DFT results

compound	symmetry	system	method	result	lab value
WAg2	Immm	-	GGA-PBEsol	electronic DOS in a window of about ±0.2 eV centered on the Fermi energy 1.205 states/eV per atom; mean magnitude of the group velocity on the Fermi surface 2.889 10⁵ m/s	-
AgBrCl	P2$_1$/m, No. 11	+2% uniaxial strain parallel to [010]	vdW-DF-C09	electronic DOS in a window of about ±0.2 eV centered on the Fermi energy 0.814 states/eV per atom; strain energy 1.431 meV per atom; longitudinal stress in uniaxial tension (+) or compression (−) 0.713 GPa	-
Y3Cu2Ag	P4/mmm	on the lattice of Y3Au2Ag	r²SCAN+D3(BJ)+SOC	electronic DOS in a window of about ±0.2 eV centered on the Fermi energy 0.577 states/eV per atom	-
SrCo2Sn2	I4/mmm	-	r²SCAN+rVV10	electronic DOS in a window of about ±0.2 eV centered on the Fermi energy 0.556 states/eV per atom	-
Ti$_3$Al	I4/mmm, No. 139	-	GGA-PBEsol	electronic DOS in a window of about ±0.2 eV centered on the Fermi energy 1.045 states/eV per atom; mean magnitude of the group velocity on the Fermi surface 2.275 10⁵ m/s; G$_{VRH}$ 68.24 GPa; aggregate Young's modulus Y (VRH) 171.9 GPa; structural energy difference relative to the P63/mmc form 27.64 meV per atom; Poisson's ratio ν$_H$ in the Hill approximation 0.260	Ti3Al (P63/mmc): shear modulus 59 GPa, Young's modulus 144.7 GPa, Poisson's ratio 0.31 (polycrystal, 298 K)
MoC	Cmcm, No. 63	-	r²SCAN+SOC	electronic DOS in a window of about ±0.2 eV centered on the Fermi energy 0.482 states/eV per atom; mean magnitude of the group velocity on the Fermi surface 6.050 10⁵ m/s	-
CaLa$_2$SiN	P4/mmm, No. 123	-	GGA-PBEsol	electronic DOS in a window of about ±0.2 eV centered on the Fermi energy 0.449 states/eV per atom; G$_{VRH}$ 48.03 GPa; aggregate Young's modulus Y (VRH) 119.0 GPa; elastic modulus C$_{11}$ 167.0 GPa; elastic modulus C$_{12}$ 35.52 GPa; elastic modulus C$_{13}$ 35.84 GPa	-
MgCu2-type LaCo$_2$	-	-	rVV10	electronic DOS in a window of about ±0.2 eV centered on the Fermi energy 1.179 states/eV per atom; spin polarisation near the Fermi level -41.62 %; maximum local spin moment 0.794 Bohr magnetons	-
InSnSb	P3m1, No. 156	+0.75% uniaxial strain parallel to [0001]	LAK	electronic DOS in a window of about ±0.2 eV centered on the Fermi energy 0.360 states/eV per atom; mean magnitude of the group velocity on the Fermi surface 7.405 10⁵ m/s	-
CoAgTe$_4$	P2/m, No. 10	-	GGA-PBEsol	electronic DOS in a window of about ±0.2 eV centered on the Fermi energy 0.543 states/eV per atom; G$_{VRH}$ 24.51 GPa; aggregate Young's modulus Y (VRH) 62.52 GPa; Poisson's ratio ν$_H$ in the Hill approximation 0.275; longitudinal wave velocity of the polycrystalline aggregate 3.179 km s⁻¹; polycrystalline transverse sound velocity 1.770 km s⁻¹	-
In$_2$SbSe	P4/mmm, No. 123	-	r²SCAN	electronic DOS in a window of about ±0.2 eV centered on the Fermi energy 0.306 states/eV per atom; mean magnitude of the group velocity on the Fermi surface 9.954 10⁵ m/s	-
MgScPtCu	F-43m	-	optPBE-vdW	electronic DOS in a window of about ±0.2 eV centered on the Fermi energy 0.626 states/eV per atom; mean magnitude of the group velocity on the Fermi surface 5.728 10⁵ m/s	-
Lu3SnC	Pm-3m	on the lattice of Sc3SnC	GGA-PBEsol	electronic DOS in a window of about ±0.2 eV centered on the Fermi energy 0.333 states/eV per atom; unscreened plasma energy averaged over polarisation directions 3.662 eV; orientationally averaged ρλ figure of merit 19.55 10⁻¹⁶ Ω m²	-
SnCuP	P-62m	-	GGA-PBEsol	electronic DOS in a window of about ±0.2 eV centered on the Fermi energy 0.214 states/eV per atom	-
Mo$_2$Co$_3$Ni	P$\bar{6}$m2, No. 187	-	LDA	electronic DOS in a window of about ±0.2 eV centered on the Fermi energy 1.314 states/eV per atom; spin polarisation near the Fermi level -24.05 %; maximum local spin moment 0.912 Bohr magnetons	-
InGaTe$_2$	P4/mmm, No. 123	at a pressure of 3 GPa	r²SCAN+rVV10	electronic DOS in a window of about ±0.2 eV centered on the Fermi energy 0.414 states/eV per atom	-